Q: What does r2SCAN give for the Ac-Ni compound AcNi<sub>5</sub> (P6/mmm, no. 191)?
A: The majority-minus-minority spin polarisation of the current is 8 %, the minimum plasma frequency over all directions is 3.70 eV, the largest plasma energy ħω_p along any direction is 4.32 eV, the ρλ is 12.5 10⁻¹⁶ Ω m², the best-axis ρλ product is 10.0 10⁻¹⁶ Ω m² and the highest ρλ among the transport axes is 14.3 10⁻¹⁶ Ω m².

Q: What does r2SCAN give for a (221) slab of Pd-Pb compound Pd<sub>3</sub>Pb (Pm-3m, no. 221)?
A: The surface energy per unit area is 1.24 J m⁻².

Q: What does r²SCAN+rVV10 give for the aluminum telluride Al<sub>7</sub>Te<sub>10</sub> (R32, no. 155)?
A: The shear modulus is 17 GPa and the E-modulus is 41 GPa.

Task: estimate the r2SCAN result for the Ca-Sc-Ru compound Ca<sub>2</sub>ScRu<sub>2</sub> (I4/mmm, no. 139).
Answer: V/N 22.1 Å3/atom

Task: estimate the HSE06 result for AlBN<sub>4</sub>Y<sub>2</sub> (I-4, no. 82).
Answer: calculated minimum direct band gap 2.99 eV and density 5.08 g/cm^3

Q: What does r2SCAN give for the titanium rhodium platinum nitride Ti<sub>13</sub>Rh<sub>4</sub>Pt<sub>15</sub>N<sub>6</sub> (Pm-3m, no. 221)?
A: The enthalpy of formation is -1.12 eV/atom.

Q: What does an estimate of Ce³⁺'s light (r²SCAN+U ΔSCF and a learned potential's force constants) give for N<sub>4</sub>O<sub>3</sub>Si<sub>3</sub>Y<sub>2</sub> (P-42<sub>1</sub>m, no. 113)?
A: The estimated Stokes shift of the Ce³⁺ emission is 0.21 eV and the estimated spectral width of each of the two luminescence bands of trivalent cerium at 300 K is 201 meV.

Q: What does r²SCAN+rVV10 give for an Al<sub>6</sub>MgNiO<sub>32</sub>V<sub>8</sub>(-111) slab (P1, no. 1)?
A: The semilocal EA is 7.98 eV and the semilocal ionisation potential IP = E<sub>vac</sub> − E<sub>V</sub> is 9.28 eV.